Computed values

[r2SCAN] zinc platinum oxide ZnPtO₃ [Cmcm], at 4 GPa: lattice constant a = 3.032 Å, lattice constant b = 9.465 Å, lattice constant c = 7.037 Å, density = 10.15 g/cm³, mean distance to the nearest neighbour = 2.016 Å, shortest distance from Zn to its first shell of neighbours = 2.028 Å
[PBE] tetragonal SrZrO3 [I4/mcm], -1.6% uniaxial strain along [001]: lattice constant a = 5.842 Å, lattice constant c = 8.269 Å, density = 5.340 g/cm³, mean distance to the nearest neighbour = 2.197 Å, shortest distance from Sr to its first shell of neighbours = 2.619 Å, longest distance from Sr to its first shell of neighbours = 2.921 Å [observed: unstrained SrZrO3 (tetragonal perovskite, I4/mcm): density 5.3 g/cm³ (1173 K, theoretical density); unstrained SrZrO3 (tetragonal, I4/mcm): a = 5.85, c = 8.295 Å (high-temperature form, above 900 C)]
[PBEsol] simple cubic antimony: lattice constant a = 3.063 Å, density = 7.037 g/cm³, mean distance to the nearest neighbour = 3.063 Å [observed: a = 3.16 Å (diffraction); Sb (α, R-3m): density 6.68 g/cm³]
[PBE] lithium cobalt niobium oxide Li₂Co₃NbO₈ [P6₃mc], -1.2% uniaxial strain along [11-20]: lattice constant a = 5.764 Å, lattice constant c = 9.372 Å, density = 5.111 g/cm³, mean distance to the nearest neighbour = 1.885 Å, shortest distance from Li to its first shell of neighbours = 1.767 Å, longest distance from Li to its first shell of neighbours = 2.026 Å
[PBE+U] barium strontium cobalt fluoride BaSr₃Co₄F₁₆ [Cm]: lattice constant a = 18.63 Å, lattice constant b = 4.081 Å, lattice constant c = 11.66 Å, β of the conventional cell = 127.3 °
[PBE] lanthanum yttrium niobium oxide LaY₂NbO₇ [Cmcm]: lattice constant a = 10.69 Å, lattice constant b = 7.479 Å, lattice constant c = 7.632 Å, density = 5.681 g/cm³, mean distance to the nearest neighbour = 2.108 Å
[PBEsol] tin lead germanide SnPbGe₂ [Pmm2], -1.6% biaxial strain in the (100) plane: lattice constant a = 4.359 Å, lattice constant b = 4.343 Å, lattice constant c = 6.251 Å, density = 6.612 g/cm³, mean distance to the nearest neighbour = 2.607 Å, shortest distance from Pb to its first shell of neighbours = 2.700 Å
[PBE+D3(BJ)] TiSnSe4 [P-3m1], +1.5% biaxial strain in the (0001) plane: lattice constant a = 3.735 Å, lattice constant c = 11.67 Å, density = 5.680 g/cm³, mean distance to the nearest neighbour = 2.649 Å, shortest distance from Sn to its first shell of neighbours = 2.699 Å, longest distance from Sn to its first shell of neighbours = 2.699 Å
[rev-vdW-DF2] Pb₄S₂SeTe [Pm], +1.5% biaxial strain in the (100) plane: lattice constant a = 4.327 Å, lattice constant b = 4.422 Å, lattice constant c = 12.58 Å, density = 7.585 g/cm³, mean distance to the nearest neighbour = 2.927 Å, shortest distance from S to its first shell of neighbours = 2.833 Å
[PBE] tantalum niobium oxide TaNbO₄ [P-42₁m]: lattice constant a = 4.962 Å, lattice constant c = 5.833 Å, density = 7.812 g/cm³, mean distance to the nearest neighbour = 2.028 Å
[PBE] W5Ge3Si7 [Fmm2]: lattice constant a = 4.618 Å, lattice constant b = 23.09 Å, lattice constant c = 7.990 Å, density = 10.40 g/cm³, mean distance to the nearest neighbour = 2.620 Å, shortest distance from Ge to its first shell of neighbours = 2.617 Å
[r2SCAN] YAl₂ (yttrium dialuminide) [Fd-3m], at 1 GPa: lattice constant a = 7.820 Å, density = 3.968 g/cm³, mean distance to the nearest neighbour = 2.924 Å, shortest distance from Y to its first shell of neighbours = 3.242 Å, longest distance from Y to its first shell of neighbours = 3.386 Å, change in volume = -1.135 % [observed: YAl2 (Fd-3m) at ambient pressure: density 3.933 g/cm³ (X-ray density); YAl2 (MgCu2 type (C15), Fd-3m) at ambient pressure: a = 7.86 Å]
[PBEsol] gallium aluminum arsenide Ga₅AlAs₆ [Cm], -0.8% uniaxial strain along [001]: lattice constant a = 20.87 Å, lattice constant b = 4.039 Å, lattice constant c = 6.907 Å, density = 4.980 g/cm³, mean distance to the nearest neighbour = 2.455 Å, shortest distance from As to its first shell of neighbours = 2.452 Å
[PBE] C₂Si₃Sn [P3m1], +1.2% biaxial strain in the (0001) plane: lattice constant a = 3.554 Å, lattice constant c = 8.975 Å, density = 3.839 g/cm³, mean distance to the nearest neighbour = 2.005 Å, shortest distance from Sn to its first shell of neighbours = 2.221 Å, longest distance from Sn to its first shell of neighbours = 2.221 Å
[PBEsol] indium gallium arsenide In₂Ga₃As₅ [C2], -3.6% uniaxial strain along [100]: lattice constant a = 12.53 Å, lattice constant b = 5.925 Å, lattice constant c = 8.982 Å, density = 5.535 g/cm³, mean distance to the nearest neighbour = 2.477 Å, shortest distance from Ga to its first shell of neighbours = 2.439 Å
[PBE+D3(BJ)] beta-antimony(III) telluride: lattice constant a = 15.16 Å, lattice constant b = 4.240 Å, lattice constant c = 9.628 Å, density = 6.743 g/cm³, mean distance to the nearest neighbour = 2.896 Å, β of the conventional cell = 94.64 ° [observed: Sb2Te3 (R-3m): density 6.5 g/cm³ (300 K)]
[PBEsol] SrCaRu2O6 [P4/mmm], at 8 GPa: lattice constant a = 3.843 Å, lattice constant c = 7.683 Å, density = 6.231 g/cm³, mean distance to the nearest neighbour = 2.074 Å
[PBEsol] lanthanum cadmium molybdenum oxide La₂CdMoO₆ [R-3], -2% biaxial strain in the (0001) plane: lattice constant a = 5.800 Å, lattice constant c = 13.83 Å, density = 7.198 g/cm³, mean distance to the nearest neighbour = 2.087 Å, shortest distance from La to its first shell of neighbours = 2.317 Å, longest distance from La to its first shell of neighbours = 2.317 Å
[PBEsol] niobium tungsten molybdenum oxide Nb₂WMoO₈ [Pmmm]: lattice constant a = 2.786 Å, lattice constant b = 6.949 Å, lattice constant c = 6.972 Å, density = 7.302 g/cm³, mean distance to the nearest neighbour = 1.988 Å
[PBEsol] strontium cadmium sulfide SrCd₂S₃ [Cmmm]: lattice constant a = 5.160 Å, lattice constant b = 14.85 Å, lattice constant c = 3.934 Å, density = 4.502 g/cm³, mean distance to the nearest neighbour = 2.608 Å
[PBEsol] intermetallic TaW₃ [Pm-3n]: lattice constant a = 5.086 Å, density = 18.49 g/cm³, mean distance to the nearest neighbour = 2.618 Å, shortest distance from W to its first shell of neighbours = 2.543 Å, longest distance from W to its first shell of neighbours = 3.114 Å
[PBEsol] FeB-type hafnium monosilicide: lattice constant a = 6.825 Å, lattice constant b = 3.759 Å, lattice constant c = 5.201 Å, density = 10.28 g/cm³, mean distance to the nearest neighbour = 2.567 Å [observed: a = 6.889, b = 3.772, c = 5.223 Å (diffraction, on the paper's own axes), density 10.27 g/cm³ (FeB type)]
[PBEsol] FePd2Pt [Pmmm]: lattice constant a = 2.702 Å, lattice constant b = 3.827 Å, lattice constant c = 5.449 Å, density = 13.67 g/cm³, mean distance to the nearest neighbour = 2.664 Å, shortest distance from Pt to its first shell of neighbours = 2.702 Å
[PBEsol] OsSbS [P21/c], +1.5% uniaxial strain along [100]: lattice constant a = 6.305 Å, lattice constant b = 6.113 Å, lattice constant c = 6.223 Å, density = 10.29 g/cm³, mean distance to the nearest neighbour = 2.432 Å, shortest distance from Os to its first shell of neighbours = 2.338 Å [observed: unstrained OsSbS (arsenopyrite type, P21/c): density 10.35 g/cm³ (298 K, X-ray density)]
[PBEsol] intermetallic Au₃Ag₂Cu₂Al₂ [P3m1], at 4.5 GPa: lattice constant a = 4.345 Å, lattice constant c = 8.121 Å, density = 12.35 g/cm³, mean distance to the nearest neighbour = 2.603 Å, shortest distance from Cu to its first shell of neighbours = 2.512 Å, longest distance from Cu to its first shell of neighbours = 3.143 Å
[PBE+U] gadolinium gold gallium silicide Gd₂AuGa₆Si₄ [R-3m]: lattice constant a = 4.275 Å, lattice constant c = 50.64 Å
[PBE] AsBrZr, two-dimensional (2D) nanosheet: lattice constant a = 3.836 Å, mean distance to the nearest neighbour = 2.708 Å, height between the outermost atoms = 3.258 Å, shortest distance from Zr to its first shell of neighbours = 2.612 Å, longest distance from Zr to its first shell of neighbours = 2.901 Å
[PBE] intermetallic Y₁₂Co₅Bi [Immm]: lattice constant a = 9.473 Å, lattice constant b = 9.522 Å, lattice constant c = 9.925 Å
[r2SCAN] BaTiO₃ (BTO) [I4/m], -1% biaxial strain in the (001) plane: lattice constant a = 12.47 Å, lattice constant c = 3.874 Å, density = 5.138 g/cm³, mean distance to the nearest neighbour = 1.976 Å, shortest distance from O to its first shell of neighbours = 1.803 Å, longest distance from O to its first shell of neighbours = 1.995 Å [observed: unstrained BaTiO3 (P4mm): density 6.017 g/cm³ (theoretical (fully dense) density)]
[PBE] GeSSn₄Te₄ [R3m]: lattice constant a = 4.382 Å, lattice constant c = 55.19 Å, density = 5.916 g/cm³, mean distance to the nearest neighbour = 2.983 Å
[PBE] scandium indium nitride Sc₄In₃N₇ [C2/m], -1% uniaxial strain along [010]: lattice constant a = 10.32 Å, lattice constant b = 4.552 Å, lattice constant c = 7.294 Å, density = 6.096 g/cm³, mean distance to the nearest neighbour = 2.240 Å, shortest distance from N to its first shell of neighbours = 2.209 Å
[PBEsol] Ga₇N₄P₃ [R3m]: lattice constant a = 3.456 Å, lattice constant c = 60.15 Å, density = 5.100 g/cm³, mean distance to the nearest neighbour = 2.059 Å